B20 GeRu by vdW-DF3-opt2 -> calculated least direct gap 0.24 eV [experiment: band gap = 0.15 eV (B20 cubic, ceramic, electrical resistivity)]
GeMg2Se4 (space group Pnma), on the r2SCAN structure by G0W0@r²SCAN -> calculated least direct gap 3.17 eV [experiment: band gap = 2.02 eV (orthorhombic, single crystal)]
antifluorite Na2Te by AM05 -> calculated least direct gap 2.10 eV
kamiokite (Fe2Mo3O8), on the r2SCAN+U structure by r²SCAN0 -> calculated least direct gap 2.91 eV [experiment: band gap = 1.08 eV (300 K, ellipsometry)]